LaVS4 (P2/m) | r2SCAN+D3(BJ)-ATM | N(E) within ~0.2 eV of E_F: 0.182 states/eV per atom | spin polarization near the Fermi level: 78.97 % | largest atomic spin magnetic moment: 1.570 μ_B
BaPbSn2O6 (Pmm2) | PBEsol (remark: doubtful) | hole conductivity effective mass (directional harmonic mean): 1.226 m0
FeCo2Ni3 (C2/m), P = 5 GPa | PBEsol | maximum first-shell Ni–neighbour separation r_max: 2.472 Å | volume strain ε_V: -2.064 %
Pt2GeSi (Pmc21), -3% uniaxial strain along [010] | PET-OMat-S (machine-learned potential) | V/N: 15.9 Å3/atom
ordered ZnGa0.5In1.5O4 (R-3m), ε_biax = -2.4% in the (0001) plane | GLLB-SC | computed energy band gap: 3.33 eV
wurtzite BeO (P63mc), +1.6% biaxial strain in the (10-10) plane | revPBE+D3(BJ) (remark: doubtful) | wavenumber of the lowest-lying optical phonon at the Brillouin zone centre (negative if imaginary): 251.5 cm-1
In4TeSe2S (P3m1) | MACE-MPA-0+D3(BJ) (machine-learned potential) | single-crystal elastic constant C44: 7.21 GPa | VRH Poisson's ratio: 0.310
ordered In0.5Al1.5O3 (R32), ε_biax = -1% in the (0001) plane | PBEsol | computed energy band gap: 3.81 eV
BAlN2 (P-4m2), -1.5% biaxial strain in the (001) plane | PBEsol | lattice strain Δd/d_0 of the (001) planes: 0.985 %
NbS2 (R3m), P = 8 GPa | LDA | N(E) within ~0.2 eV of E_F: 0.778 states/eV per atom | mean carrier speed at the Fermi energy: 2.892 10⁵ m/s
ZrSiS (P4/nmm), ε_biax = -2.4% in the (001) plane | PBEsol (remark: without LO-TO splitting) | ω_max(Γ): 411 cm-1; vs lab value: unstrained ZrSiS (tetragonal PbFCl-type, P4/nmm): highest zone-centre phonon 347 cm⁻¹ (single crystal, 300 K, Raman spectroscopy)
Sr2YTaF12 (C222) | PET-MAD-S 1.6 (machine-learned potential) (remark: without LO-TO splitting) | ω_max(Γ): 635 cm-1
Hf2Rh (I4/mcm) | revTPSS | formation energy: -0.55 eV per atom; vs lab value: Hf2Rh (Fd-3m): formation enthalpy -201 kJ/mol, or -0.693 eV per atom (give or take 0.016)
Ta5Fe4Si4 (I4/m) | PBE | formation energy: -0.56 eV per atom
CuBr, freestanding sheet | LDA | electron affinity (EA): 3.80 eV
CoPt2Fe (P4/mmm) | PBE | magnetic moment per atom: 1.40 μB/atom
ordered MnZr0.5Ti0.5O3 (R3) | PBE (remark: doubtful: it includes the strain energy of another functional's geometry) | formation energy: -2.51 eV per atom
ordered In1.5Al0.5O3 (R3), +2.4% (0001) biaxial strain, out-of-plane dimension fixed | PBE | electron band mass: 0.17 m0
CdZn5SeTe5 (P3m1), +2.4% (11-20) biaxial strain, out-of-plane dimension fixed | PBEsol | computed energy band gap: 0.26 eV
NiCrO3 (R3), using the FeCrO3 cell parameters | PBE | computed energy band gap: 0.00 eV
SnGeTe2 (P4/mmm), +2% biaxial strain in the (100) plane, other dimensions held | PBE | energy relative to the unstrained structure: 7.858 meV/atom | avg. in-plane stress (+ = tension): 1.948 GPa
Fe3Cu4In (Pmmm) | PBEsol | density of states at the Fermi level: 0.842 states/eV per atom | spin polarization near the Fermi level: -69.41 % | largest atomic spin magnetic moment: 2.520 μ_B
GaAlNAs (R3m), +1.5% biaxial strain in the (0001) plane | LDA | N(E) within ~0.2 eV of E_F: 0.130 states/eV per atom
Hf2TiVN4 (P4mm), -3.6% uniaxial deformation along [100] | revTPSS | N(E) within ~0.2 eV of E_F: 0.488 states/eV per atom